Calculated properties

Within HSE06@PBE, a free-standing 2D crystal of orthorhombic ordered GeSe₀.₅Te₀.₅ in Pmc2₁ (3 ML) (remark: doubtful: the cells may differ in a second way, such as a distortion that only some of them made, so their differences needn't come from the stated change) is found to have a calculated energy gap of 0.59 eV.

Within PW91, the (10-10) surface of hcp Ru in P63/mmc (14.1 Å film) is found to have a calculated energy gap of 0.00 eV. Experiment gives bulk Ru (hexagonal, P63/mmc) a band gap of 0 eV (a metal, no gap).

Within RPBE, the (0001) surface of 4H-Cu in P63/mmc (6.2 Å film) is found to have a calculated energy gap of 0.00 eV. Experimentally, bulk Cu (Fm-3m) has a band gap of 0 eV (a metal, no gap).

Within HSE06 hybrid DFT, a sheet of CdCl2-type CoCl2 in R-3m (4 layers) is found to have a calculated energy gap of 4.16 eV. As measured, CoCl2 (R-3m) has a band gap of 3.9 eV (film, 1 layer, scanning tunnelling spectroscopy at low temperature).

the orthorhombic NbPSe (1 0 0) surface in Immm (thickness t = 5.1 Å) was studied in DFT (PBE), where its calculated energy gap equals 0.00 eV.

Within r2SCAN meta-GGA, a sheet of BP in P63/mmc (3 layers) is found to have a calculated energy gap of 0.34 eV. When bulk BP (F-43m) is measured, the band gap is 2.1 eV.

A free-standing 2D crystal of 3R-MoS₂ (4 ML) was studied in DFT-LDA, where its calculated energy gap equals 0.80 eV.

zinc-blende GaAs in F-43m was studied in LDA (VWN), where its calculated energy gap equals 0.24 eV. In the lab, it shows a band gap of 1.42 eV (cubic, direct).

A (0 0 1) slab of orthorhombic Bi₂Se₃ (bismuth selenide) in Pnma (thickness t = 11.4 Å) was studied in HSE06@PBE, where its calculated energy gap equals 1.65 eV. In the lab, bulk Bi2Se3 (R-3m) shows a band gap of 0.3 eV (298 K).

A (001) thin film of Pd (ca. 10 Å thick, outermost palladium exchanged for iridium) was studied in WC, where its calculated energy gap equals 0.00 eV.

Within HSE06@PBE, chalcopyrite MgSiN₂ is found to have a calculated energy gap of 4.76 eV. Experiment gives MgSiN2 (wurtzite-type superstructure, orthorhombic, Pna21) a band gap of 5.6 eV (powder, X-ray absorption and emission spectroscopy).

the rhombohedral Ga₂Al₂As₃Sb (11-20) surface in R3m (thickness t = 10.4 Å) was studied in HSE06 hybrid DFT, where its calculated energy gap equals 1.31 eV.

Within r2SCAN+D4, the rhombohedral HgMgSeTe (11-20) surface in R3m (thickness t = 9.0 Å) is found to have a calculated energy gap of 1.75 eV.

A free-standing 2D crystal of In₄AlGa₃Se₄Te₄ was studied in DFT (PBE), where its calculated energy gap equals 0.51 eV.

Within DFT (PBEsol), Zn2SSe in R3m is found to have a calculated energy gap of 1.42 eV.

Within HSE06@PBE, the tetragonal In₃P₂As (1 0 0) surface in I-4m2 (thickness t = 8.4 Å) is found to have a calculated energy gap of 1.72 eV.